Calculated properties

Crystal & Space group & measured & Theory & Volumetric elastic modulus [GPa] & G [GPa] & Tensile modulus [GPa] \\
\hline
K2Mg(CO3)2 & R-3m & bulk modulus = 57 GPa (single crystal, synchrotron single-crystal XRD in a diamond-anvil cell) & r²SCAN & 64 & 28 & 73 \\